Within r²SCAN+rVV10, 1T-rhodium ditelluride [P-3m1] (remark: without LO-TO splitting) is found to have a top zone-centre optical mode of 193 cm⁻¹.

C8H16CuF6N4O4V [P2/c] was studied in r²SCAN+rVV10 (remark: has imaginary modes; without LO-TO splitting), where its top zone-centre optical mode equals 3727 cm⁻¹.

Within r²SCAN, NiCoSi [Pnma] (remark: without LO-TO splitting) is found to have a top zone-centre optical mode of 413 cm⁻¹.

Within r²SCAN, InMgSm [P-62m] (remark: without LO-TO splitting) is found to have a top zone-centre optical mode of 262 cm⁻¹.

BaLi2SiS4 [I-42m] was studied in r²SCAN (remark: without LO-TO splitting), where its top zone-centre optical mode equals 510 cm⁻¹.

Hg4OF6 [P6_3mc] was studied in r²SCAN (remark: without LO-TO splitting), where its top zone-centre optical mode equals 507 cm⁻¹.

SrFeBP2O10H2 [C2/c] was studied in r²SCAN+U (remark: without LO-TO splitting), where its top zone-centre optical mode equals 3206 cm⁻¹.

Within r²SCAN, SrSnWO6 [P-31c] (remark: without LO-TO splitting) is found to have a top zone-centre optical mode of 782 cm⁻¹.

Within r²SCAN, AuMgO2 [Cmmm] (remark: without LO-TO splitting) is found to have a top zone-centre optical mode of 676 cm⁻¹.

Within r²SCAN, ferroelectric lithium metaniobate (remark: without LO-TO splitting) is found to have a top zone-centre optical mode of 889 cm⁻¹. In experiments on LiNbO3 (R-3), the highest zone-centre phonon is 738 cm⁻¹ (powder, Raman scattering).

Within r²SCAN, Ta2La3N5S2 [I4/mmm] (remark: has imaginary modes; without LO-TO splitting) is found to have a top zone-centre optical mode of 929 cm⁻¹.

Within r²SCAN+rVV10, ZrPbTl2S4 [C2/c] (remark: without LO-TO splitting) is found to have a top zone-centre optical mode of 317 cm⁻¹.